[MACE-MPA-0 (machine-learned potential)] ordered NiGe0.125Si0.875 [No. 146] (remark: without LO-TO splitting): top optical phonon = 362 cm-1
[DFT (PBEsol)] SnZnPSb [No. 24]: lattice constant a = 5.901 Å, lattice constant b = 5.939 Å, lattice constant c = 11.99 Å, density = 5.323 g/cm³, mean distance to the nearest neighbour = 2.488 Å
[optB88-vdW] ZrSeTe [No. 156] (remark: doubtful): density of states within about 0.2 eV of the Fermi level = 0.246 states/eV per atom
[rev-vdW-DF2] niobium molybdenum telluride NbMoTe4 [No. 187], +3.6% (0001) biaxial strain: volume = 27.3 Å³/atom
[DFT (PBE)] ordered Mg0.5Zn0.5Se [No. 166], at a pressure of 1 GPa (remark: without LO-TO splitting): top optical phonon = 264 cm-1
[SevenNet-l3i5+D3(BJ) (machine-learned potential)] silver copper chloride AgCuCl2 [No. 156]: energy of formation = -0.41 eV/atom
[DFT-LDA] SnO (tin(II) oxide), two-dimensional (2D) nanosheet, +1% uniaxial strain along the shortest lattice vector: ionization energy = 5.69 eV
[DFT (PBE)] cubic perovskite lead(II) zirconate: volume = 14.7 Å³/atom; vs experiment: PbZrO3 (Pbam): volume 14.25 Å³/atom (300 K, diffraction)
[PET-OMAD-S (machine-learned potential)] B1 yttrium(III) nitride: shear modulus (Hill average) = 121.4 GPa, Young's modulus (Hill average) = 289.5 GPa, elastic constant C11 = 329.2 GPa, elastic constant C12 = 70.58 GPa, elastic constant C44 = 116.4 GPa
[PBE0] ordered Hg0.5Mg0.5Se [No. 156], at a pressure of 1 GPa: calculated band gap = 1.80 eV
[DFT (PBEsol)] titanium platinum nickel silicide Ti2PtNiSi4 [No. 6]: density of states within about 0.2 eV of the Fermi level = 0.434 states/eV per atom
[DFT (PBEsol)] ordered BaZrSe1.5Te1.5 [No. 38]: volume = 30.0 Å³/atom